When ZnCdSe2 (#156) is calculated with GGA-PBEsol, the computed direct gap E_g,dir is 0.614 eV. In experiments on ZnCdSe2 (alloy, F-43m), the band gap is 2.1 eV (experimental value quoted from Adachi's 2009 compilation).
When BaAu2O2 (I41/amd) is calculated with GGA-PBEsol, the computed direct gap E_g,dir is 1.437 eV.
When SnGaTlHgBr4 (#8) is calculated with HSE, the computed direct gap E_g,dir is 2.616 eV.
We ran GGA-PBEsol on Ag2Ga2S3Te (C2) and found that its computed direct gap E_g,dir is 0.720 eV.
When AlIn4P4Sb (#160) (on the lattice of In4AlAs4Sb) is calculated with HSE, the computed direct gap E_g,dir is 0.485 eV.
We ran mBEEF on InLaTe2 (#160) (-1% uniaxial strain along [11-20]) and found that its computed direct gap E_g,dir is 1.695 eV.
When Cs2TeBr4I2 (#139) is calculated with HSE, the computed direct gap E_g,dir is 2.666 eV, the reciprocal of the direction-averaged inverse hole effective mass is 1.129 m_e, the G_Hill is 4.36 GPa, the VRH-averaged elastic modulus E is 11.07 GPa, the Poisson's ratio (Hill) is 0.269 and the v_L (polycrystal) is 1.810 km/s.
When As2O3 (#43) is calculated with HISS, the computed direct gap E_g,dir is 5.646 eV. When As2O3 (monoclinic, P21/c) is measured, the band gap is 4.0 eV.
We ran GGA-PBEsol on wurtzite CdSe and found that its computed direct gap E_g,dir is 0.531 eV. When CdSe (P63mc) is measured, the band gap is 1.74 eV (hexagonal).
When B4PAs2Sb (Pmm2) is calculated with PBE0, the computed direct gap E_g,dir is 2.173 eV.
When Cu2CdSnTe4 (I-42m) is calculated with HSE, the computed direct gap E_g,dir is 0.663 eV.
We ran evGW0@r2SCAN on Ga3CuAs2Te2 (#115) (+0.5% biaxial strain in the (110) plane) and found that its computed direct gap E_g,dir is 0.686 eV.
When PtLi2O3 (#12) (at 10 GPa) is calculated with BLYP, the computed direct gap E_g,dir is 2.163 eV. In experiments on PtLi2O3 (C2/m) at ambient pressure, the band gap is 2.3 eV (UV-visible reflectance).
We ran HSE on Sn2GeSi5 (#111) (+4.5% uniaxial strain along [110], other dimensions held) and found that its computed direct gap E_g,dir is 0.535 eV.
When TlCdFI2 (P21/m) is calculated with r2SCAN+rVV10 (remark: doubtful: it relaxed to a cell whose proportions differ from the given one's by over 8%), the computed direct gap E_g,dir is 3.023 eV.
We ran HSE on Al3PSb2 (#119) (-4.5% biaxial strain in the (001) plane) and found that its computed direct gap E_g,dir is 1.366 eV.
We ran DSH on rock-salt TlBr (Fm-3m) and found that its computed direct gap E_g,dir is 3.526 eV. In the lab, TlBr (Pm-3m) shows a smallest direct gap of 3.05 eV (optical).
We ran HSE12s on MoZnN2 (#194) (-1.5% biaxial strain in the (10-10) plane) and found that its computed direct gap E_g,dir is 2.475 eV.
When ScNaO2 (#122) is calculated with HISS, the computed direct gap E_g,dir is 6.324 eV.
We ran N12-SX on Ge (P43212) (-1.5% biaxial strain in the (001) plane) and found that its computed direct gap E_g,dir is 1.072 eV.
We ran B3PW91 on AuS (C2/m) (-2.25% biaxial strain in the (100) plane, other dimensions held) and found that its computed direct gap E_g,dir is 2.569 eV.
When SnCdAg2Br6 (#146) is calculated with HSE, the computed direct gap E_g,dir is 3.338 eV.
We ran HSE on K2TlVSe4 (I-42m) (at 0.5 GPa) and found that its computed direct gap E_g,dir is 2.186 eV.
We ran HSE on TlCuGeS4 (#82) and found that its computed direct gap E_g,dir is 1.554 eV.